Computed values

When ZnNi₂Sc (No. 225) is calculated with r2SCAN, the formation energy from the elements is -0.40 eV atom⁻¹.
When delafossite AgLuO2 (R-3m) is calculated with HSE06, the cell volume per atom is 15.8 A^3/atom.
We ran r2SCAN+rVV10 on PbF₃ (No. 132) and found that its total magnetic moment per atom is 0.00 μ_B/atom.
When LuTl3 (Pm-3m) is measured, the volume is 24.94 Å³/atom (diffraction). We ran r2SCAN on LuTl3 (Pm-3m) and found that its cell volume per atom is 25.8 A^3/atom.
When rock-salt caesium hydride (No. 225) (start: HSE06) is calculated with derived from G0W0 from HSE06, the G0W0 correction to the HSE06 band gap is 1.64 eV.
When MnTi₂Si₂ (No. 127) is calculated with r2SCAN, the formation energy from the elements is -0.69 eV atom⁻¹.
When AuK₅As₂ (No. 194) is calculated with HSE06, the calculated minimum direct band gap is 1.10 eV.
We ran PBE on vanadium(III) borate (VBO₃) (No. 12) and found that its density is 4.55 g cm⁻³, its ΔE vs. competing phases is 88 meV per atom and its atomisation energy per atom is 6.44 eV atom⁻¹.
We ran r2SCAN on a Rh₂YB₂C(112) slab (No. 139) and found that its specific surface energy is 1.71 J/m².
We ran r2SCAN on NaAlF4 (Cmcm) and found that its shear modulus of elasticity is 44.7 GPa and its tensile modulus is 112 GPa.
We ran r2SCAN+rVV10 on Li3PaSe4 (C2/m) and found that its formation energy from the elements is -1.50 eV atom⁻¹.
When LaCs₃I₆ (No. 84) is calculated with r2SCAN+rVV10, the total magnetic moment per atom is 0.00 μ_B/atom.
In the lab, CrBr3 (R-3) shows an optical gap of 1.48 eV (1.6 K, photoluminescence). When rhombohedral chromium(III) bromide (double counting: following, kelvin: 600) is calculated with PBEsol+DMFT at 600 K, paramagnetic, the paramagnetic bandgap Eg calculated with DMFT is 1.7 eV, the max. long-lived local moment mz (DMFT, PM phase) is 3.1 Bohr magnetons and the maximum DMFT instantaneous local moment √⟨m_z²⟩ is 3.31 Bohr magnetons.
When AgCs₂PS₄ (No. 82) is calculated with r2SCAN+rVV10, the cell volume per atom is 28.7 A^3/atom.
When BeBaO₂ (No. 140) is calculated with diffusion Monte Carlo on cohesion (with LDA's fixed nodes), the cohesive energy E_coh from diffusion quantum Monte Carlo is 5.41 eV atom⁻¹.
We ran r2SCAN+rVV10 on Cd(OH)Cl·2H₂O (No. 8) and found that its formation energy from the elements is -1.14 eV atom⁻¹.